Relaxed structures from a DFT study of Er on Mo's site in MoSe2 (P63/mmc)

They can include metastable forms and reference structures, such as a clean host or a free molecule. Learned potentials proposed many of the starting structures, and made any amorphous part.

A periodic cell (ErMo17Se36, charge -1), relaxed in r2SCAN+rVV10 with forces of up to 0.12 eV/Å left:
54
Lattice="9.916 0 0 4.958 8.5875 0 0 0 13.0926" pbc="T T T"
Se 8.114 0.869 1.543
Se 1.793 0.87 1.559
Se 4.954 0.951 1.603
Se 3.308 3.822 1.629
Se 6.631 3.818 1.631
Se 9.914 3.984 1.56
Se 4.964 6.708 1.632
Se 8.29 6.691 1.585
Se 11.555 6.68 1.598
Mo 3.346 1.889 3.269
Mo 6.547 1.889 3.271
Er 9.891 1.896 3.266
Mo 4.968 4.781 3.27
Mo 11.57 4.82 3.271
Mo 8.265 4.854 3.272
Mo 6.69 7.592 3.267
Mo 9.912 7.628 3.27
Mo 13.162 7.586 3.269
Se 4.954 0.948 4.938
Se 3.31 3.821 4.91
Se 6.631 3.817 4.91
Se 4.966 6.708 4.907
Se 11.557 6.679 4.942
Se 1.792 0.869 4.975
Se 8.119 0.868 4.994
Se 9.913 3.978 4.982
Se 8.288 6.692 4.955
Se 3.305 1.907 8.156
Se 6.61 1.907 8.156
Se 9.916 1.907 8.156
Se 4.957 4.771 8.156
Se 8.262 4.77 8.157
Se 11.569 4.77 8.155
Se 6.611 7.633 8.158
Se 9.917 7.634 8.157
Se 13.22 7.633 8.156
Mo 1.658 0.959 9.817
Mo 4.962 0.96 9.816
Mo 8.267 0.958 9.816
Mo 3.31 3.821 9.816
Mo 6.614 3.821 9.816
Mo 9.921 3.822 9.815
Mo 4.962 6.683 9.815
Mo 8.267 6.683 9.816
Mo 11.575 6.682 9.816
Se 3.305 1.908 11.477
Se 6.609 1.907 11.476
Se 9.915 1.909 11.476
Se 4.957 4.771 11.477
Se 8.262 4.771 11.474
Se 11.569 4.771 11.476
Se 6.61 7.633 11.476
Se 9.918 7.634 11.475
Se 13.22 7.633 11.476

A periodic cell (ErMo17Se36, charge -1, atomic moments summing to 1.7 μB), relaxed in r2SCAN+rVV10 with forces of up to 0.11 eV/Å left:
54
Lattice="9.916 0 0 4.958 8.5875 0 0 0 13.0926" pbc="T T T"
Se 1.803 0.867 1.542
Se 8.142 0.887 1.543
Se 9.915 3.996 1.545
Se 4.975 0.939 1.575
Se 3.271 3.8 1.647
Se 6.621 3.817 1.633
Se 4.961 6.69 1.632
Se 8.284 6.694 1.576
Se 11.559 6.709 1.578
Mo 3.387 1.838 3.27
Mo 6.55 1.878 3.27
Er 9.921 1.909 3.269
Mo 4.947 4.764 3.27
Mo 8.242 4.858 3.271
Mo 11.547 4.878 3.27
Mo 6.675 7.571 3.269
Mo 9.917 7.637 3.27
Mo 13.167 7.596 3.27
Se 3.271 3.8 4.893
Se 6.621 3.817 4.907
Se 4.961 6.69 4.908
Se 1.804 0.866 4.995
Se 4.976 0.937 4.965
Se 8.143 0.885 4.996
Se 9.915 3.993 4.996
Se 8.284 6.693 4.964
Se 11.56 6.707 4.962
Se 3.305 1.908 8.157
Se 6.61 1.908 8.157
Se 9.916 1.908 8.156
Se 4.956 4.77 8.154
Se 8.261 4.769 8.157
Se 11.568 4.77 8.156
Se 6.609 7.632 8.158
Se 9.915 7.634 8.159
Se 13.221 7.634 8.156
Mo 1.657 0.958 9.816
Mo 4.962 0.96 9.816
Mo 8.268 0.959 9.816
Mo 3.31 3.821 9.816
Mo 6.612 3.821 9.816
Mo 9.92 3.822 9.816
Mo 4.961 6.681 9.815
Mo 8.266 6.683 9.816
Mo 11.574 6.683 9.815
Se 3.304 1.908 11.476
Se 6.611 1.908 11.476
Se 9.916 1.908 11.476
Se 4.956 4.769 11.478
Se 8.261 4.769 11.473
Se 11.569 4.771 11.475
Se 6.608 7.632 11.475
Se 9.916 7.632 11.473
Se 13.221 7.633 11.474

A periodic cell (ErMo17Se36, charge +1), relaxed in r2SCAN+rVV10 with forces of up to 0.19 eV/Å left:
54
Lattice="9.916 0 0 4.958 8.5875 0 0 0 13.0926" pbc="T T T"
Se 9.903 3.985 1.546
Se 8.306 6.667 1.545
Se 1.807 0.837 1.567
Se 4.971 0.943 1.605
Se 8.14 0.882 1.554
Se 6.597 3.826 1.616
Se 4.969 6.72 1.636
Se 11.552 6.692 1.591
Se 3.279 3.798 1.651
Mo 3.369 1.856 3.283
Mo 6.561 1.914 3.271
Er 9.906 1.909 3.281
Mo 4.94 4.789 3.272
Mo 8.213 4.841 3.27
Mo 11.52 4.855 3.275
Mo 6.746 7.531 3.264
Mo 9.903 7.618 3.273
Mo 13.153 7.602 3.27
Se 4.975 0.941 4.942
Se 3.275 3.811 4.899
Se 6.598 3.829 4.926
Se 4.971 6.721 4.905
Se 1.811 0.833 4.987
Se 8.133 0.879 4.997
Se 9.905 3.993 5.001
Se 8.302 6.666 5
Se 11.554 6.702 4.953
Se 3.307 1.904 8.165
Se 6.609 1.905 8.167
Se 9.917 1.904 8.164
Se 4.953 4.767 8.167
Se 8.264 4.767 8.166
Se 11.568 4.769 8.162
Se 6.612 7.631 8.168
Se 9.917 7.635 8.169
Se 13.222 7.633 8.165
Mo 1.659 0.957 9.821
Mo 4.962 0.961 9.823
Mo 8.27 0.96 9.821
Mo 3.309 3.821 9.82
Mo 6.614 3.82 9.82
Mo 9.921 3.822 9.819
Mo 4.961 6.685 9.82
Mo 8.268 6.684 9.821
Mo 11.576 6.681 9.819
Se 3.3 1.909 11.479
Se 6.611 1.91 11.477
Se 9.916 1.909 11.476
Se 4.953 4.772 11.474
Se 8.262 4.771 11.472
Se 11.566 4.773 11.476
Se 6.609 7.634 11.476
Se 9.918 7.632 11.473
Se 13.217 7.635 11.475

A periodic cell (ErMo17Se36, charge +1, atomic moments summing to 1.7 μB), relaxed in r2SCAN+rVV10:
54
Lattice="9.916 0 0 4.958 8.5875 0 0 0 13.0926" pbc="T T T"
Se 8.137 0.879 1.547
Se 1.792 0.872 1.55
Se 4.964 0.94 1.586
Se 3.293 3.809 1.636
Se 6.63 3.811 1.637
Se 9.915 3.978 1.55
Se 4.962 6.699 1.636
Se 8.287 6.693 1.577
Se 11.556 6.692 1.583
Mo 3.37 1.861 3.272
Mo 6.538 1.867 3.274
Er 9.912 1.904 3.271
Mo 4.959 4.771 3.272
Mo 8.265 4.866 3.273
Mo 11.559 4.853 3.271
Mo 6.692 7.586 3.272
Mo 9.918 7.636 3.272
Mo 13.147 7.59 3.271
Se 3.29 3.813 4.907
Se 6.63 3.814 4.909
Se 4.961 6.701 4.907
Se 1.788 0.876 4.994
Se 4.96 0.942 4.958
Se 8.135 0.883 4.996
Se 9.914 3.984 4.992
Se 8.285 6.697 4.967
Se 11.556 6.695 4.959
Se 3.306 1.905 8.16
Se 6.61 1.905 8.16
Se 9.917 1.905 8.157
Se 4.957 4.768 8.159
Se 8.263 4.768 8.159
Se 11.569 4.768 8.158
Se 6.611 7.632 8.163
Se 9.917 7.633 8.161
Se 13.222 7.632 8.16
Mo 1.657 0.959 9.816
Mo 4.962 0.959 9.815
Mo 8.267 0.958 9.814
Mo 3.309 3.82 9.814
Mo 6.614 3.821 9.813
Mo 9.921 3.821 9.811
Mo 4.962 6.683 9.814
Mo 8.267 6.683 9.814
Mo 11.573 6.683 9.812
Se 3.304 1.911 11.471
Se 6.61 1.91 11.469
Se 9.914 1.911 11.471
Se 4.956 4.771 11.469
Se 8.263 4.772 11.466
Se 11.566 4.774 11.467
Se 6.609 7.634 11.468
Se 9.916 7.634 11.467
Se 13.219 7.634 11.468

A periodic cell (ErMo17Se36, atomic moments summing to 0.9 μB), relaxed in r2SCAN+rVV10 with forces of up to 0.23 eV/Å left:
54
Lattice="9.916 0 0 4.958 8.5875 0 0 0 13.0926" pbc="T T T"
Se 8.133 0.88 1.547
Se 1.809 0.854 1.555
Se 4.97 0.945 1.592
Se 3.281 3.807 1.64
Se 6.62 3.821 1.627
Se 9.909 3.995 1.558
Se 4.964 6.704 1.633
Se 8.293 6.689 1.561
Se 11.556 6.699 1.588
Mo 3.372 1.857 3.271
Mo 6.555 1.892 3.269
Er 9.911 1.897 3.27
Mo 4.95 4.774 3.27
Mo 8.237 4.863 3.271
Mo 11.544 4.859 3.27
Mo 6.702 7.557 3.269
Mo 9.909 7.63 3.27
Mo 13.162 7.598 3.27
Se 4.971 0.943 4.948
Se 3.281 3.807 4.9
Se 6.619 3.821 4.913
Se 4.965 6.704 4.907
Se 1.809 0.854 4.983
Se 8.134 0.879 4.993
Se 9.909 3.995 4.984
Se 8.293 6.689 4.979
Se 11.556 6.699 4.952
Se 3.305 1.905 8.158
Se 6.61 1.907 8.159
Se 9.916 1.906 8.157
Se 4.955 4.769 8.158
Se 8.262 4.769 8.158
Se 11.569 4.77 8.157
Se 6.611 7.633 8.161
Se 9.917 7.634 8.16
Se 13.22 7.632 8.158
Mo 1.658 0.959 9.817
Mo 4.962 0.96 9.816
Mo 8.268 0.959 9.816
Mo 3.309 3.821 9.816
Mo 6.613 3.821 9.816
Mo 9.921 3.821 9.814
Mo 4.962 6.683 9.815
Mo 8.267 6.683 9.816
Mo 11.574 6.683 9.816
Se 3.304 1.909 11.475
Se 6.609 1.909 11.473
Se 9.915 1.909 11.474
Se 4.955 4.771 11.473
Se 8.263 4.771 11.47
Se 11.567 4.772 11.474
Se 6.608 7.633 11.473
Se 9.918 7.634 11.472
Se 13.22 7.634 11.473

A periodic cell (ErMo17Se36, atomic moments summing to 2.6 μB), relaxed in r2SCAN+rVV10 with forces of up to 0.12 eV/Å left:
54
Lattice="9.916 0 0 4.958 8.5875 0 0 0 13.0926" pbc="T T T"
Se 1.795 0.87 1.541
Se 8.136 0.881 1.541
Se 9.914 3.987 1.542
Se 4.967 0.94 1.578
Se 3.29 3.809 1.637
Se 6.626 3.815 1.633
Se 4.962 6.697 1.633
Se 8.288 6.694 1.578
Se 11.554 6.698 1.577
Mo 3.374 1.859 3.27
Mo 6.54 1.872 3.273
Er 9.916 1.907 3.27
Mo 4.955 4.769 3.27
Mo 8.258 4.856 3.272
Mo 11.56 4.855 3.27
Mo 6.683 7.585 3.269
Mo 9.919 7.637 3.27
Mo 13.151 7.591 3.268
Se 3.289 3.811 4.903
Se 6.626 3.815 4.908
Se 4.961 6.697 4.906
Se 1.796 0.87 4.999
Se 4.965 0.938 4.963
Se 8.135 0.882 4.999
Se 9.913 3.986 4.999
Se 8.287 6.696 4.962
Se 11.556 6.699 4.962
Se 3.306 1.907 8.159
Se 6.61 1.906 8.159
Se 9.916 1.906 8.157
Se 4.957 4.769 8.157
Se 8.262 4.769 8.158
Se 11.568 4.769 8.157
Se 6.609 7.631 8.16
Se 9.915 7.633 8.161
Se 13.222 7.633 8.158
Mo 1.658 0.958 9.816
Mo 4.963 0.96 9.817
Mo 8.268 0.959 9.816
Mo 3.31 3.821 9.816
Mo 6.614 3.821 9.815
Mo 9.921 3.822 9.815
Mo 4.962 6.682 9.816
Mo 8.266 6.682 9.816
Mo 11.574 6.683 9.815
Se 3.303 1.909 11.474
Se 6.611 1.909 11.473
Se 9.915 1.909 11.474
Se 4.956 4.771 11.475
Se 8.261 4.77 11.471
Se 11.568 4.772 11.472
Se 6.609 7.633 11.473
Se 9.915 7.632 11.471
Se 13.219 7.634 11.472

A periodic cell (ErMo17Se36, charge -3), relaxed in r2SCAN+rVV10:
54
Lattice="9.916 0 0 4.958 8.5875 0 0 0 13.0926" pbc="T T T"
Se 1.78 0.888 1.531
Se 8.139 0.887 1.527
Se 9.92 3.964 1.532
Se 4.963 0.948 1.583
Se 3.298 3.814 1.638
Se 6.625 3.816 1.634
Se 4.963 6.697 1.638
Se 8.279 6.691 1.605
Se 11.562 6.692 1.588
Mo 3.36 1.87 3.27
Mo 6.549 1.879 3.268
Er 9.905 1.898 3.269
Mo 4.959 4.773 3.27
Mo 8.269 4.827 3.269
Mo 11.56 4.836 3.269
Mo 6.662 7.609 3.271
Mo 9.919 7.637 3.27
Mo 13.165 7.596 3.272
Se 3.297 3.815 4.902
Se 6.626 3.816 4.902
Se 4.962 6.696 4.906
Se 8.28 6.69 4.934
Se 1.781 0.887 5.009
Se 4.964 0.947 4.957
Se 8.141 0.885 5.012
Se 9.92 3.96 5.007
Se 11.563 6.69 4.952
Se 4.957 4.772 8.146
Se 13.222 7.636 8.15
Se 3.305 1.908 8.152
Se 6.611 1.908 8.153
Se 9.916 1.909 8.151
Se 8.262 4.77 8.153
Se 11.568 4.771 8.151
Se 6.608 7.632 8.152
Se 9.915 7.634 8.153
Mo 1.658 0.957 9.815
Mo 4.962 0.96 9.817
Mo 8.268 0.958 9.816
Mo 3.312 3.822 9.816
Mo 6.61 3.821 9.815
Mo 9.92 3.823 9.817
Mo 4.96 6.679 9.816
Mo 8.265 6.682 9.816
Mo 11.575 6.683 9.815
Se 3.304 1.908 11.481
Se 6.613 1.907 11.482
Se 9.917 1.908 11.481
Se 4.959 4.77 11.486
Se 8.26 4.769 11.479
Se 11.57 4.771 11.479
Se 6.609 7.633 11.479
Se 9.916 7.632 11.479
Se 13.221 7.634 11.479

A periodic cell (ErMo17Se36, charge -2, atomic moments summing to 0.8 μB), relaxed in r2SCAN+rVV10 with forces of up to 0.12 eV/Å left:
54
Lattice="9.916 0 0 4.958 8.5875 0 0 0 13.0926" pbc="T T T"
Se 1.795 0.878 1.548
Se 8.139 0.877 1.542
Se 4.967 0.949 1.597
Se 3.316 3.819 1.634
Se 6.642 3.815 1.635
Se 9.927 3.967 1.553
Se 4.976 6.702 1.637
Se 8.296 6.69 1.595
Se 11.569 6.682 1.595
Mo 3.364 1.885 3.273
Mo 6.56 1.881 3.273
Er 9.915 1.892 3.278
Mo 4.976 4.776 3.272
Mo 8.28 4.842 3.273
Mo 11.579 4.823 3.273
Mo 6.688 7.597 3.272
Mo 9.925 7.629 3.272
Mo 13.173 7.589 3.272
Se 4.967 0.946 4.947
Se 3.317 3.819 4.91
Se 6.641 3.814 4.908
Se 4.976 6.701 4.908
Se 8.296 6.69 4.949
Se 11.57 6.681 4.949
Se 1.802 0.875 5.002
Se 8.137 0.873 5.006
Se 9.928 3.969 4.998
Se 4.958 4.772 8.15
Se 3.305 1.909 8.152
Se 6.61 1.909 8.153
Se 9.915 1.909 8.152
Se 8.262 4.771 8.153
Se 11.568 4.771 8.151
Se 6.609 7.633 8.153
Se 9.916 7.635 8.154
Se 13.221 7.634 8.152
Mo 1.658 0.959 9.813
Mo 4.962 0.961 9.815
Mo 8.267 0.959 9.814
Mo 3.311 3.822 9.814
Mo 6.613 3.821 9.814
Mo 9.921 3.822 9.814
Mo 4.962 6.682 9.814
Mo 8.266 6.683 9.814
Mo 11.574 6.683 9.814
Se 3.304 1.908 11.477
Se 6.611 1.907 11.477
Se 9.916 1.908 11.476
Se 4.958 4.771 11.479
Se 8.262 4.771 11.475
Se 11.569 4.771 11.476
Se 6.609 7.634 11.475
Se 9.916 7.633 11.475
Se 13.221 7.634 11.476

A periodic cell (ErMo37Se76, charge -1, atomic moments summing to 1.7 μB), relaxed in r2SCAN+rVV10:
114
Lattice="-11.5687 -8.5875 0 -13.2214 5.725 0 -6.6107 0 -13.0926" pbc="T T T"
Se -16.366 -7.733 -11.536
Se -24.771 -4.788 -11.483
Se -21.476 -4.782 -11.464
Se -18.185 -4.581 -11.536
Se -9.979 -1.957 -11.484
Se -26.372 -1.949 -11.502
Se -23.121 -1.915 -11.479
Se -13.253 -1.936 -11.484
Se -19.852 -1.843 -11.485
Se -16.528 -1.829 -11.501
Se -24.82 0.931 -11.483
Se -11.632 0.927 -11.483
Se -8.422 0.861 -11.529
Se -21.507 0.973 -11.484
Se -18.198 0.983 -11.48
Se -14.881 0.951 -11.489
Se -19.844 3.836 -11.461
Se -16.483 3.772 -11.493
Se -14.925 -4.799 -11.44
Mo -14.76 -6.766 -9.819
Er -18.174 -6.677 -9.819
Mo -26.413 -3.84 -9.819
Mo -23.13 -3.827 -9.819
Mo -13.246 -3.837 -9.819
Mo -19.869 -3.723 -9.819
Mo -16.55 -3.677 -9.819
Mo -24.775 -0.973 -9.819
Mo -11.618 -0.983 -9.819
Mo -8.351 -1.009 -9.82
Mo -21.495 -0.92 -9.819
Mo -18.185 -0.914 -9.819
Mo -14.88 -0.941 -9.819
Mo -23.179 1.88 -9.819
Mo -19.857 1.925 -9.819
Mo -16.517 1.895 -9.819
Mo -13.25 1.896 -9.819
Mo -10.001 1.87 -9.819
Mo -18.108 4.687 -9.82
Se -21.475 -4.782 -8.175
Se -14.924 -4.8 -8.198
Se -11.599 -4.794 -8.156
Se -9.978 -1.957 -8.155
Se -23.121 -1.915 -8.16
Se -13.253 -1.935 -8.154
Se -19.852 -1.843 -8.154
Se -11.632 0.927 -8.156
Se -21.507 0.973 -8.155
Se -18.197 0.983 -8.159
Se -19.844 3.836 -8.178
Se -13.202 3.799 -8.155
Se -16.366 -7.733 -8.102
Se -18.185 -4.582 -8.103
Se -26.372 -1.948 -8.136
Se -16.528 -1.829 -8.137
Se -8.421 0.861 -8.11
Se -14.881 0.951 -8.149
Se -16.483 3.772 -8.146
Se -18.178 -6.679 -4.941
Se -14.87 -6.678 -4.932
Se -11.568 -6.679 -4.927
Se -23.137 -3.815 -4.932
Se -19.834 -3.816 -4.934
Se -16.523 -3.815 -4.934
Se -13.221 -3.818 -4.932
Se -9.917 -3.817 -4.931
Se -21.486 -0.955 -4.932
Se -18.179 -0.954 -4.933
Se -14.872 -0.953 -4.931
Se -11.568 -0.954 -4.934
Se -8.262 -0.956 -4.935
Se -4.958 -0.956 -4.933
Se -19.831 1.909 -4.934
Se -16.527 1.909 -4.932
Se -13.222 1.909 -4.932
Se -9.918 1.91 -4.935
Se -14.874 4.772 -4.93
Mo -13.22 -7.633 -3.268
Mo -21.485 -4.77 -3.273
Mo -18.178 -4.77 -3.278
Mo -14.873 -4.77 -3.272
Mo -11.568 -4.77 -3.268
Mo -8.262 -4.77 -3.275
Mo -23.136 -1.908 -3.268
Mo -19.831 -1.907 -3.273
Mo -16.525 -1.908 -3.273
Mo -13.22 -1.908 -3.273
Mo -9.915 -1.907 -3.274
Mo -6.609 -1.909 -3.272
Mo -18.179 0.955 -3.273
Mo -14.873 0.955 -3.272
Mo -11.569 0.955 -3.273
Mo -8.262 0.955 -3.279
Mo -4.957 0.954 -3.277
Mo -16.526 3.817 -3.272
Mo -13.22 3.817 -3.273
Se -14.876 -6.678 -1.612
Se -11.567 -6.678 -1.605
Se -23.138 -3.818 -1.611
Se -19.831 -3.817 -1.615
Se -16.527 -3.817 -1.613
Se -13.223 -3.815 -1.611
Se -9.913 -3.815 -1.612
Se -6.612 -3.818 -1.612
Se -21.482 -0.952 -1.612
Se -18.178 -0.954 -1.614
Se -14.873 -0.954 -1.613
Se -11.568 -0.953 -1.613
Se -8.262 -0.952 -1.616
Se -4.958 -0.953 -1.613
Se -16.527 1.908 -1.613
Se -13.221 1.91 -1.612
Se -9.915 1.908 -1.616
Se -6.611 1.909 -1.619
Se -14.874 4.769 -1.611

A periodic cell (ErMo37Se76, charge +1), relaxed in r2SCAN+rVV10:
114
Lattice="-11.5687 -8.5875 0 -13.2214 5.725 0 -6.6107 0 -13.0926" pbc="T T T"
Se -16.336 -7.743 -11.518
Se -24.754 -4.782 -11.483
Se -21.466 -4.778 -11.472
Se -14.907 -4.8 -11.451
Se -18.174 -4.581 -11.521
Se -9.987 -1.966 -11.493
Se -26.35 -1.945 -11.501
Se -23.104 -1.909 -11.485
Se -13.246 -1.935 -11.49
Se -19.844 -1.838 -11.483
Se -16.516 -1.828 -11.499
Se -24.809 0.935 -11.482
Se -14.872 0.948 -11.49
Se -11.63 0.929 -11.486
Se -8.426 0.853 -11.516
Se -21.491 0.981 -11.492
Se -18.193 0.986 -11.487
Se -16.451 3.758 -11.506
Se -19.826 3.862 -11.45
Er -18.165 -6.68 -9.818
Mo -14.732 -6.747 -9.821
Mo -26.403 -3.84 -9.821
Mo -23.106 -3.821 -9.82
Mo -13.244 -3.833 -9.821
Mo -19.855 -3.728 -9.82
Mo -16.537 -3.687 -9.821
Mo -24.753 -0.972 -9.821
Mo -11.612 -0.985 -9.82
Mo -8.385 -1.012 -9.82
Mo -21.487 -0.908 -9.821
Mo -18.172 -0.906 -9.821
Mo -14.866 -0.943 -9.821
Mo -23.158 1.881 -9.821
Mo -19.846 1.935 -9.821
Mo -16.514 1.894 -9.821
Mo -13.241 1.9 -9.82
Mo -10.006 1.885 -9.819
Mo -18.046 4.683 -9.821
Se -21.466 -4.778 -8.167
Se -14.907 -4.8 -8.19
Se -11.588 -4.791 -8.159
Se -23.105 -1.909 -8.157
Se -13.247 -1.935 -8.151
Se -19.845 -1.837 -8.157
Se -14.873 0.948 -8.151
Se -11.632 0.929 -8.154
Se -18.193 0.987 -8.155
Se -13.187 3.806 -8.158
Se -19.825 3.862 -8.191
Se -16.334 -7.744 -8.122
Se -18.175 -4.579 -8.118
Se -9.988 -1.967 -8.147
Se -26.35 -1.945 -8.141
Se -16.516 -1.828 -8.143
Se -8.426 0.853 -8.122
Se -21.491 0.981 -8.149
Se -16.451 3.757 -8.136
Se -18.177 -6.679 -4.941
Se -14.869 -6.679 -4.931
Se -11.568 -6.678 -4.924
Se -23.137 -3.814 -4.93
Se -19.833 -3.814 -4.935
Se -16.524 -3.814 -4.934
Se -13.221 -3.818 -4.93
Se -9.918 -3.818 -4.929
Se -21.486 -0.954 -4.93
Se -18.179 -0.954 -4.933
Se -14.872 -0.953 -4.93
Se -11.568 -0.954 -4.931
Se -8.264 -0.957 -4.934
Se -4.957 -0.956 -4.933
Se -19.833 1.91 -4.932
Se -16.527 1.908 -4.93
Se -13.222 1.91 -4.93
Se -9.918 1.909 -4.935
Se -14.873 4.773 -4.928
Mo -13.221 -7.633 -3.267
Mo -21.484 -4.771 -3.276
Mo -18.178 -4.77 -3.28
Mo -14.873 -4.77 -3.273
Mo -11.569 -4.77 -3.267
Mo -8.264 -4.77 -3.271
Mo -23.136 -1.908 -3.267
Mo -19.832 -1.908 -3.274
Mo -16.526 -1.907 -3.274
Mo -13.221 -1.908 -3.273
Mo -9.916 -1.908 -3.273
Mo -6.611 -1.908 -3.274
Mo -18.18 0.955 -3.273
Mo -14.873 0.955 -3.272
Mo -11.569 0.955 -3.274
Mo -8.263 0.954 -3.28
Mo -4.957 0.954 -3.278
Mo -16.526 3.816 -3.272
Mo -13.22 3.817 -3.272
Se -14.877 -6.678 -1.615
Se -11.568 -6.679 -1.606
Se -23.135 -3.819 -1.613
Se -19.83 -3.817 -1.619
Se -16.527 -3.817 -1.617
Se -13.223 -3.815 -1.612
Se -9.915 -3.814 -1.612
Se -6.612 -3.817 -1.614
Se -21.481 -0.953 -1.613
Se -18.179 -0.954 -1.616
Se -14.874 -0.954 -1.615
Se -11.568 -0.954 -1.615
Se -8.262 -0.951 -1.618
Se -4.958 -0.952 -1.617
Se -16.527 1.908 -1.615
Se -13.221 1.91 -1.613
Se -9.914 1.908 -1.619
Se -6.61 1.909 -1.623
Se -14.875 4.769 -1.612

A periodic cell (ErMo37Se76, atomic moments summing to 2.6 μB), relaxed in r2SCAN+rVV10:
114
Lattice="-11.5687 -8.5875 0 -13.2214 5.725 0 -6.6107 0 -13.0926" pbc="T T T"
Se -16.359 -7.726 -11.536
Se -24.758 -4.777 -11.484
Se -21.453 -4.78 -11.451
Se -14.9 -4.786 -11.45
Se -18.177 -4.572 -11.537
Se -9.977 -1.956 -11.496
Se -26.365 -1.938 -11.498
Se -23.11 -1.907 -11.483
Se -13.24 -1.928 -11.484
Se -19.841 -1.823 -11.499
Se -16.515 -1.83 -11.499
Se -24.803 0.936 -11.484
Se -11.635 0.927 -11.5
Se -8.427 0.86 -11.536
Se -21.492 0.98 -11.484
Se -18.183 0.987 -11.484
Se -14.87 0.958 -11.487
Se -19.833 3.85 -11.452
Se -16.464 3.775 -11.5
Er -18.178 -6.674 -9.82
Mo -14.755 -6.741 -9.819
Mo -26.405 -3.836 -9.819
Mo -23.117 -3.814 -9.819
Mo -13.229 -3.831 -9.819
Mo -19.834 -3.68 -9.819
Mo -16.52 -3.682 -9.819
Mo -24.759 -0.967 -9.819
Mo -11.603 -0.972 -9.82
Mo -8.372 -1.023 -9.82
Mo -21.484 -0.917 -9.819
Mo -18.178 -0.909 -9.82
Mo -14.87 -0.935 -9.819
Mo -23.164 1.891 -9.819
Mo -19.838 1.926 -9.819
Mo -16.511 1.902 -9.819
Mo -13.232 1.904 -9.819
Mo -10.029 1.853 -9.819
Mo -18.068 4.702 -9.819
Se -21.453 -4.78 -8.187
Se -14.899 -4.787 -8.188
Se -11.581 -4.789 -8.155
Se -23.109 -1.907 -8.155
Se -13.24 -1.928 -8.155
Se -21.492 0.98 -8.154
Se -18.183 0.987 -8.155
Se -14.87 0.957 -8.152
Se -19.833 3.85 -8.187
Se -13.188 3.811 -8.154
Se -16.359 -7.727 -8.102
Se -18.177 -4.573 -8.101
Se -9.977 -1.956 -8.143
Se -26.365 -1.937 -8.14
Se -19.84 -1.823 -8.14
Se -16.515 -1.83 -8.139
Se -11.634 0.927 -8.139
Se -8.427 0.861 -8.103
Se -16.464 3.774 -8.137
Se -18.179 -6.679 -4.939
Se -14.871 -6.678 -4.932
Se -11.568 -6.679 -4.927
Se -23.136 -3.815 -4.932
Se -19.834 -3.816 -4.933
Se -16.524 -3.815 -4.933
Se -13.221 -3.818 -4.931
Se -9.917 -3.817 -4.93
Se -21.485 -0.954 -4.931
Se -18.178 -0.954 -4.931
Se -14.873 -0.954 -4.931
Se -11.569 -0.954 -4.931
Se -8.262 -0.957 -4.933
Se -4.958 -0.957 -4.933
Se -19.831 1.91 -4.933
Se -16.527 1.908 -4.931
Se -13.222 1.909 -4.931
Se -9.918 1.911 -4.933
Se -14.874 4.772 -4.93
Mo -13.22 -7.633 -3.269
Mo -21.484 -4.769 -3.272
Mo -18.178 -4.77 -3.277
Mo -14.873 -4.77 -3.273
Mo -11.568 -4.77 -3.268
Mo -8.261 -4.77 -3.274
Mo -23.136 -1.908 -3.269
Mo -19.831 -1.907 -3.273
Mo -16.525 -1.908 -3.273
Mo -13.22 -1.908 -3.272
Mo -9.915 -1.907 -3.273
Mo -6.61 -1.909 -3.272
Mo -18.179 0.955 -3.273
Mo -14.873 0.955 -3.272
Mo -11.569 0.955 -3.272
Mo -8.262 0.955 -3.278
Mo -4.957 0.955 -3.277
Mo -16.526 3.817 -3.273
Mo -13.22 3.817 -3.274
Se -14.877 -6.678 -1.614
Se -11.568 -6.679 -1.607
Se -23.138 -3.818 -1.612
Se -19.83 -3.817 -1.615
Se -16.526 -3.818 -1.614
Se -13.223 -3.816 -1.612
Se -9.913 -3.815 -1.613
Se -6.611 -3.818 -1.613
Se -21.482 -0.952 -1.613
Se -18.178 -0.954 -1.614
Se -14.874 -0.954 -1.614
Se -11.568 -0.953 -1.614
Se -8.263 -0.953 -1.616
Se -4.958 -0.953 -1.615
Se -16.527 1.908 -1.614
Se -13.221 1.911 -1.613
Se -9.915 1.908 -1.616
Se -6.611 1.909 -1.619
Se -14.873 4.769 -1.613
